PBE gives the La-Co-Sn compound LaCoSn (P4/nmm) a ΔE<sub>f</sub> of -0.5 eV per atom.
r2SCAN+rVV10 predicts that Br1 H1 Se1 Sr1 (P6<sub>3</sub>mc) has an atomic volume of 29 Å³ per atom.
HSE06 predicts that MgHgBr2 (P-3m1) has a calculated smallest direct gap of 3.22 eV.
r2SCAN predicts that ThOs<sub>4</sub>B<sub>4</sub> (thorium osmium boride) (P4<sub>2</sub>/n) has a DOS asymmetry about the Fermi level (excess of states just below over just above) of -4 % and a lesser of the two DOS values on either side of the Fermi level of 0.13 per eV per atom.
DD-r2SCANH with spin-orbit coupling gives Cs<sub>3</sub>Au<sub>3</sub>As<sub>2</sub> (cesium gold arsenide) (R-3m) a DD-r2SCANH minimum direct gap minus fundamental gap of 0.18 eV.
r2SCAN+rVV10 predicts that K<sub>3</sub>OsN<sub>3</sub> (potassium osmium nitride) (R-3c) has a magnetic moment per atom of 0.0 Bohr magnetons per atom.
DD-r2SCANH with spin-orbit coupling predicts that Ga<sub>2</sub>Al<sub>4</sub>O<sub>9</sub> (gallium aluminum oxide) (P-3c1) has a DD-r2SCANH minimum direct gap minus fundamental gap of 0.06 eV.
r2SCAN+rVV10 gives Br1 C4 La3 N8 (P2<sub>1</sub>/m) a rigidity modulus of 34 GPa and a modulus of elasticity of 90 GPa.
HSE06 predicts that the Li-Ba-Bi compound LiBaBi (P6<sub>3</sub>/mmc) has a calculated smallest direct gap of 1.15 eV.
HSEsol predicts that As1 Br5 Ca4 (C2/m) has a magnetic moment per atom of 0.0 Bohr magnetons per atom.
r2SCAN gives the Y-Mg-Ga compound YMg<sub>2</sub>Ga (Cmcm) a maximum atomic magnetic moment μ<sub>max</sub> of 0.10 Bohr magnetons, a μ<sub>0M</sub> of 0.04 T, a magnitude of the spin polarization at the Fermi level of 1 % and an E(lowest non-FM order) − E(FM) of 8 meV per magnetic atom.
r2SCAN+rVV10 predicts that H<sub>2</sub>O (water) (P4<sub>2</sub>nm) (no spin) has a calculated smallest direct gap of 6.35 eV. When H2O (ice, P63/mmc) is measured, the optical gap is 7.4 eV (ultraviolet absorption edge).
r2SCAN+U predicts that Ag1 F4 Mo1 O2 (P1) has an atomic volume of 15 Å³ per atom.
r2SCAN predicts that CaNiSi (calcium nickel silicide) (Pnma) (no spin) has a ΔE<sub>f</sub> of -0.5 eV per atom.
r2SCAN+rVV10 predicts that cerussite (lead carbonate) has a rigidity modulus of 24 GPa and a modulus of elasticity of 65 GPa.
HSE06 gives Cs<sub>2</sub>SnAs<sub>2</sub> (cesium tin arsenide) (Ibam) a calculated smallest direct gap of 1.88 eV.
PBE0 predicts that Li<sub>4</sub>SiO<sub>4</sub> (lithium orthosilicate) (P-43n) has an atomic volume of 9 Å³ per atom.
PBE gives half-Heusler TiRhSn a ΔE<sub>f</sub> of -0.5 eV per atom.
r2SCAN gives CaMnO<sub>2</sub> (calcium manganese oxide) (R-3m) an atomic volume of 12 Å³ per atom.
HSE06 gives Au1 Ba1 F1 Se1 (Cmme) a calculated smallest direct gap of 2.38 eV.
r2SCAN+rVV10 predicts that Mg(BH<sub>4</sub>)<sub>2</sub> (magnesium borohydride) (P-3m1) (orbitals: B H Mg) has a B p-orbital character of the CBM in the freestanding monolayer of 13 %, a proportion of hydrogen s states at the bottom of the conduction band of a free-standing single layer of 3 % and a proportion of magnesium s states at the bottom of the conduction band of a free-standing single layer of 54 %.
r2SCAN+U gives Cl4 F7 Rb7 V2 (I4/mmm) an atomic volume of 23 Å³ per atom.
r2SCANh gives BaPb2TeO6 (C2/m) a calculated energy band gap of 3.5 eV.
r2SCAN+U gives LiCr<sub>2</sub>F<sub>6</sub> (lithium chromium fluoride) (P4<sub>2</sub>/mmc) an atomic volume of 13 Å³ per atom.
r2SCAN gives Na<sub>2</sub>CoO<sub>3</sub> (sodium cobalt oxide) (Cc) an atomic volume of 11 Å³ per atom.
r2SCAN+rVV10 gives Cs1 Se3 Te1 (P2<sub>1</sub>/c) a ρ of 4.92 g/cm³, a ΔE vs. competing phases of -19 meV atom⁻¹ and a cohesive energy E<sub>c</sub> of 2.85 eV per atom.
the learned potential PET-MAD (on structures that it relaxed and DFT didn't) predicts that Li<sub>5</sub>CuS<sub>3</sub> (lithium copper sulfide) (I-4m2) (ion: Li, by: vacancy) has a MLIP energy barrier for lithium migration via the vacancy mechanism of 0.35 eV and a Li vacancy migration barrier for 3D diffusion (machine-learning potential) of 0.50 eV.
r2SCAN+D4 predicts that Au1 Br1 Te2 (Cmcm) has a ρ of 7.57 g/cm³.
r2SCAN+U predicts that orthorhombic bismuth nickelate has a ΔE<sub>f</sub> of -1.2 eV per atom.
r2SCAN predicts that the La-Rh compound LaRh (P6<sub>3</sub>/mmc) has a calculated energy band gap of 0.0 eV.
r2SCAN+U gives Mo<sub>4</sub>O<sub>11</sub> (molybdenum oxide) (Pc) an atomic volume of 15 Å³ per atom. In experiments on Mo4O11 (Pna21), the volume is 15.03 Å³/atom (diffraction).
HSE06 gives alpha-lithium metaborate a calculated smallest direct gap of 7.46 eV. Experiment gives it an optical gap of 7.56 eV (vacuum-UV transmission cutoff).